[GW (G0W0@HSE06)] AlAuSe₂ in I-42d: calculated smallest valence-to-conduction band gap at the same k-point = 1.384 eV
[SOGGA] Cu₂SrSiS₄ in I-42m: calculated smallest valence-to-conduction band gap at the same k-point = 1.389 eV; vs measured: Cu2SrSiS4 (P31): smallest direct gap = 3.4 eV (powder, diffuse reflectance)
[HSE06 hybrid DFT] double perovskite YBa₂SbO₆: calculated smallest valence-to-conduction band gap at the same k-point = 5.755 eV
[r2SCANh] AlGaInN₃ in P3m1, +2% strain along [0001], no Poisson relaxation: calculated smallest valence-to-conduction band gap at the same k-point = 1.682 eV
[CAM-B3LYP] TaLaMg₂O₆ in R-3: calculated smallest valence-to-conduction band gap at the same k-point = 9.085 eV, arithmetic mean of the Voigt and Reuss shear moduli = 85.68 GPa, Young's modulus E in the Hill approximation = 219.1 GPa, elastic stiffness c11 = 294.4 GPa, elastic stiffness c12 = 116.2 GPa, elastic stiffness c13 = 92.93 GPa
[optPBE-vdW] CaLiRbTe₂ in I-4m2: calculated smallest valence-to-conduction band gap at the same k-point = 2.673 eV
[DFT (PBEsol)] vacancy-ordered double perovskite rubidium hexachlorozirconate: calculated smallest valence-to-conduction band gap at the same k-point = 3.543 eV
[DSH] NiPtAg2O4 in P2/m, +1.5% uniaxial strain along [010]: calculated smallest valence-to-conduction band gap at the same k-point = 2.507 eV
[r2SCANh] magnesium metavanadate (MgV₂O₆) in C2/m, (010)-plane biaxial strain: -2.4%, cell clamped out of plane: calculated smallest valence-to-conduction band gap at the same k-point = 4.052 eV
[DFT (PBEsol)] ilmenite-type MgGeO3 in R-3, +0.5% uniaxial strain along [0001]: calculated smallest valence-to-conduction band gap at the same k-point = 4.070 eV; vs measured: unstrained MgGeO3 (Pbca): optical gap = 5.68 eV (polycrystal, 295 K, diffuse reflectance)
[HSE12] Ba₂SbH in P4/nmm: calculated smallest valence-to-conduction band gap at the same k-point = 1.349 eV
[r2SCAN meta-GGA] mercuric selenide (HgSe) in P3₂21: calculated smallest valence-to-conduction band gap at the same k-point = 1.368 eV; vs measured: HgSe (F-43m): band gap = 0.0 eV (zero-gap material)